{"compound": "ScCoIr₂B₂", "space_group": "Cccm", "system": "ε_biax = +2% in the (010) plane", "method": "GGA-PBEsol", "remark": "without LO-TO splitting", "highest-frequency Γ mode without LO–TO splitting [1/cm]": 769}
{"compound": "Ti₄AlN₂S", "space_group": "P6̄m2", "method": "MACE-MPA-0 (machine-learned potential)", "remark": "without LO-TO splitting", "highest-frequency Γ mode without LO–TO splitting [1/cm]": 471}
{"compound": "Cd3Pt4Hg", "space_group": "I4/mmm", "method": "GGA-PBEsol", "remark": "without LO-TO splitting", "highest-frequency Γ mode without LO–TO splitting [1/cm]": 175}
{"compound": "ordered Si₀.₇₅Ge₀.₂₅O₂", "space_group": "Pmmm", "method": "r2SCAN+D3(BJ)", "remark": "without LO-TO splitting", "highest-frequency Γ mode without LO–TO splitting [1/cm]": 955}
{"compound": "Ge₃Ga₃Sb₃SeS₂", "space_group": "P31m", "method": "rVV10", "remark": "without LO-TO splitting", "highest-frequency Γ mode without LO–TO splitting [1/cm]": 268}
{"compound": "monoclinic zirconium molybdate", "space_group": "C2/c", "method": "GGA-PBEsol", "remark": "without LO-TO splitting", "highest-frequency Γ mode without LO–TO splitting [1/cm]": 1004}
{"compound": "tantalum pentoxide", "space_group": "Cmmm", "system": "under 3 GPa pressure", "method": "r²SCAN", "remark": "without LO-TO splitting", "highest-frequency Γ mode without LO–TO splitting [1/cm]": 888}
{"compound": "Ti₃BC₃", "space_group": "P4/mmm", "method": "GGA-PBEsol", "remark": "without LO-TO splitting", "highest-frequency Γ mode without LO–TO splitting [1/cm]": 1335}
{"compound": "Sn3Si6C", "space_group": "Imm2", "system": "at 4 GPa", "method": "GGA-PBEsol", "remark": "without LO-TO splitting", "highest-frequency Γ mode without LO–TO splitting [1/cm]": 517}
{"compound": "AgZnAsO₄", "space_group": "I4̄", "method": "r²SCAN", "remark": "without LO-TO splitting", "highest-frequency Γ mode without LO–TO splitting [1/cm]": 831}
{"compound": "Ba₂Zn₂BiSbF₂", "space_group": "P4mm", "method": "r²SCAN", "remark": "without LO-TO splitting", "highest-frequency Γ mode without LO–TO splitting [1/cm]": 235}
{"compound": "Ca₂LaBiO₆", "space_group": "C2/m", "method": "MACE-MPA-0 (machine-learned potential)", "remark": "without LO-TO splitting", "highest-frequency Γ mode without LO–TO splitting [1/cm]": 618}
{"compound": "Ba3SrNb2O9", "space_group": "P-3m1", "system": "+3% uniaxial strain along [11-20], other dimensions held", "method": "GGA-PBEsol", "remark": "without LO-TO splitting", "highest-frequency Γ mode without LO–TO splitting [1/cm]": 803}
{"compound": "K2CdGeS4", "space_group": "C2", "system": "on the lattice of K2CdSnS4", "method": "GGA-PBEsol", "remark": "without LO-TO splitting", "highest-frequency Γ mode without LO–TO splitting [1/cm]": 367}
{"compound": "InNbO4", "space_group": "Pnc2", "system": "+1.2% biaxial strain in the (001) plane", "method": "r²SCAN", "remark": "without LO-TO splitting", "highest-frequency Γ mode without LO–TO splitting [1/cm]": 826, "experimental value": "unstrained InNbO4 (P2/c): highest zone-centre phonon = 817 cm⁻¹ (powder, Raman spectroscopy)"}
{"compound": "Cd2Cu2SiGe", "space_group": "P-6m2", "method": "GGA-PBEsol", "remark": "without LO-TO splitting", "highest-frequency Γ mode without LO–TO splitting [1/cm]": 289}